DFT results

RhV₃Ta₂ [R3̄m] by SevenNet-0 (machine-learned potential) (remark: without LO-TO splitting) -> ω_max(Γ) 267 cm⁻¹
Sr2CuSb2O8 [C2/m] by MACE-MPA-0 (machine-learned potential) (remark: without LO-TO splitting) -> ω_max(Γ) 762 cm⁻¹
Al₄Ga₂HgLa [P4/mmm] by DFT-PBEsol (remark: without LO-TO splitting) -> ω_max(Γ) 309 cm⁻¹
HfPdPb [Pnma] by PET-OMat-S (machine-learned potential) (remark: without LO-TO splitting) -> ω_max(Γ) 169 cm⁻¹
NaInGa4Se8 [P-42m] by PET-OMAD-S (machine-learned potential) (remark: without LO-TO splitting) -> ω_max(Γ) 283 cm⁻¹
Zn₂In₂O₅ [P3̄m1] by rev-vdW-DF2 (remark: without LO-TO splitting) -> ω_max(Γ) 504 cm⁻¹
InN, +2.25% biaxial strain in the (0001) plane, other dimensions held by DFT (r2SCAN) (remark: without LO-TO splitting) -> ω_max(Γ) 541 cm⁻¹; vs observed: InN (F-43m): highest zone-centre phonon = 457 cm⁻¹ (film, Raman scattering)
VNb₁₁ [Cmmm] by DFT-PBEsol (remark: without LO-TO splitting) -> ω_max(Γ) 228 cm⁻¹
Cu₂Ag₂EuNaGe₄ [C222] by DFT (r2SCAN) (remark: without LO-TO splitting) -> ω_max(Γ) 241 cm⁻¹
Sr2PtAuGa12 [I4/mmm] by DFT-PBEsol (remark: without LO-TO splitting) -> ω_max(Γ) 246 cm⁻¹
Pb₉Sb₈S₂₁ [C2/c], +2.25% shear strain between [100] and [010] by DFT-PBEsol (remark: without LO-TO splitting) -> ω_max(Γ) 330 cm⁻¹
Fe₅Mn₄Si₃ [Imm2] by SevenNet-0 (machine-learned potential) (remark: without LO-TO splitting) -> ω_max(Γ) 346 cm⁻¹